First-principles data

| crystal | space group | case | method | remark | result | measured |
|---|---|---|---|---|---|---|
| cubic MgPb₂TeO₆ | - | -0.75% biaxial strain in the (001) plane | AM05 | - | m_e* 0.48 mₑ | - |
| tetragonal copper(II) sulfide | P4₂/mmc | at 20 GPa | GGA-PBE | - | average volume per atom 15 A^3/atom | CuS (P63/mmc) at ambient pressure: volume 16.96 Å³/atom (295 K, diffraction) |
| monoclinic B₃Ta₃N₈ | Pm | - | LDA | - | m_e* 1.16 mₑ | - |
| hexagonal ScTiInC | P6̄m2 | - | PET-OMat-S (machine-learned potential) | - | formation enthalpy -0.6 eV per atom | - |
| monoclinic Sn₂S₃Se | Cm | - | HSE06@PBE | - | calculated direct band gap 1.583 eV | - |
| monoclinic GaPS₂Se₂ | P2/m | - | PBE+D3(BJ) | - | average volume per atom 19 A^3/atom | - |
| Zr3SiO8 | P2/m | - | LAK | - | directional harmonic mean hole mass ⟨1/m_h*⟩⁻¹ 2.168 mₑ | - |
| Ti2V2Si3Hf | Pm | - | GGA-PBE | - | calculated band gap 0.0 eV | - |
| tetragonal Ru₆GeSi | P4/mmm | - | LDA | - | average DOS within approximately ±0.2 eV of the Fermi level 1.737 states/eV per atom; highest spin moment of any atom 0.000 μB | - |
| rhombohedral Sc₃InN₄ | R3̄m | - | GGA-PBE | doubtful: it includes the strain energy of another functional's geometry | formation enthalpy -1.6 eV per atom | - |
| tetragonal CsAgO | I4/mmm | - | r²SCAN | - | volumetric mass density 5.220 g/cm³; avg. NN distance r_NN 2.365 angstrom; a-axis lattice constant 10.26 angstrom; unit-cell parameter c 6.203 angstrom; Cs-site bond length averaged over the 4 nearest neighbours 3.050 angstrom | a = 10.243, c = 6.168 Å (diffraction); CsAgO (KAgO type, I-4): density 5.1 g/cm³ (directly measured density) |
| HfO2 | P42/nmc | +1.5% biaxial strain in the (001) plane | GW (G0W0 from LDA) | - | calculated direct band gap 6.352 eV | unstrained HfO2 (phase not stated): smallest direct gap 5.9 eV |